- Ag$_3$Zn$_3$Al$_2$ (010) surface in C2/m, 4.6-Å-thick slab: HSE06 DOS within ~0.2 eV of E$_F$ 0.384 states/eV per atom
- LaPd$_5$Al$_2$ in I4/mmm: PBEsol softest optical mode frequency at q = 0 (negative if unstable) 83.12 1/cm
- Ti$_3$O$_4$ in Fmmm: HSE06 calculated energy gap 0.00 eV
- Ga$_3$Al$_2$P$_2$As$_3$ in Cm, neutral vacant arsenic site (next to 3 Al and 1 Ga), 30 atoms per supercell: r2SCAN average outward displacement of the defect's nearest neighbors -0.245 Å, greatest distance moved by any host atom 0.329 Å
- Fe4Co3, (001) film, about 10 Å thick ({100} on the underlying cubic axes): PBEsol unit cell dimension a 2.796 Å, mean distance to the closest neighbouring atom 2.408 Å, out-of-plane distance between the outermost atoms 8.359 Å
- ordered Ba$_{0.5}$Sr$_{0.5}$, film, in (10$\bar{1}$0) orientation,, roughly 11 angstroms thick: PBEsol+SOC work function 2.48 eV
- Nb3S4 in P63/m, Sb substituting for Nb, 1 in 12: TM (remark: doubtful: it includes the strain energy of another functional's geometry) energy of substitution 4.09 eV
- ordered Sr$_{0.5}$Ca$_{2.5}$Mg$_2$ in P4/mmm: HSE06 DOS within ~0.4 eV of E$_F$ 0.774 states/eV per atom
- Fe9Al15O32 in C2/m, Cl substituting for O (site 11 of 12), 1 in 32: r2SCAN (remark: not the ground state) unit cell dimension a 10.21 Å, b-axis lattice constant 5.783 Å, unit cell dimension c 19.02 Å, average nearest-neighbor distance at the 4-coordinate dopant site 2.388 Å, relative variation of the volume per atom 1.885 %
- Ta4MoSi3C8 in P3m1, N substituting for C (site 4 of 8), 1 in 24: r2SCAN unit cell dimension a 3.217 Å, unit cell dimension c 22.36 Å, average nearest-neighbor distance at the 4-coordinate dopant site 1.994 Å, relative variation of the volume per atom -0.313 %
- Zr3Nb2MoN6 in P-6m2, O substituting for N (site 2 of 3), 4.17% O: optB86b-vdW DOS within ~0.4 eV of E$_F$ 0.439 states/eV per atom
- Ca$_2$AuCu$_3$Ge$_4$ in P$\bar{4}$m2: PBEsol DOS within ~0.4 eV of E$_F$ 0.377 states/eV per atom
- MoO$_2$ in Fm$\bar{3}$m: PBEsol mean atomic volume 9.8 Å^3/atom; vs experiment: MoO2 (P21/c): volume 10.96 Å³/atom (diffraction)
- WCo$_3$ (100) surface in I4/mmm, 8.9-Å-thick slab: optPBE-vdW DOS within ~0.2 eV of E$_F$ 1.235 states/eV per atom, spin polarization near the Fermi level -18.39 %, highest spin moment of any atom 1.215 μ_B
- TaW$_7$ in Pm$\bar{3}$: PBEsol DOS within ~0.4 eV of E$_F$ 0.545 states/eV per atom, G$_H$ 126.7 GPa, Hill-averaged Young's modulus 333.4 GPa, elastic tensor component C$_{11}$ 600.6 GPa, elastic tensor component C$_{12}$ 152.0 GPa, elastic tensor component C$_{44}$ 84.73 GPa
- Hf$_2$ZrCo$_2$Si$_3$ in Cmcm, neutral vacant silicon site (next to 3 Co, 4 Hf, 1 Si and 1 Zr), supercell size: 48 atoms, reference: pure elements: r2SCAN formation energy E$_f$ 3.34 eV
- NbW3S3Se5 in P3m1, P substituting for S (site 1 of 3), 1 in 9: HSE06+D3(BJ) energy of substitution 2.02 eV
- MnFeRh$_4$Al$_2$ in P4/mmm, zinc incorporated on the rhodium sublattice, on 1 of 16 sublattice sites: r2SCAN DOS within ~0.4 eV of E$_F$ 0.220 states/eV per atom, spin polarization near the Fermi level 19.81 %, M$_{tot}$ per cell 35 μ_B, highest spin moment of any atom 3.938 μ_B
- beta-Ti$_3$Au in Pm$\bar{3}$n: HSE06 DOS within ~0.4 eV of E$_F$ 0.648 states/eV per atom
- V$_2$MnBr$_6$ in C2/m, isolated sheet, 2 ML: SOGGA (remark: not the ground state) net spin moment 1.22 μ_B/atom
- SnGe$_3$Si$_{10}$ in R3m, indium incorporated on the silicon sublattice (site 7 of 10), on 1 of 30 sublattice sites: HSE06 energy of substitution 1.12 eV
- wurtz-stannite Cu$_2$HgSiS$_4$, carbon incorporated on the sulfur sublattice (site 3 of 3), 6.25% C-doped: HSE06 unit cell dimension a 7.627 Å, b-axis lattice constant 6.542 Å, unit cell dimension c 6.148 Å, average nearest-neighbor distance at the 4-coordinate dopant site 1.953 Å, relative variation of the volume per atom -1.991 %
- Ti$_2$MoAl (110) surface in P4/mmm, 6.8-Å-thick slab: HSEsol+SOC work function 4.68 eV
- Hf3AlN in Cmcm: mBEEF DOS within ~0.4 eV of E$_F$ 0.488 states/eV per atom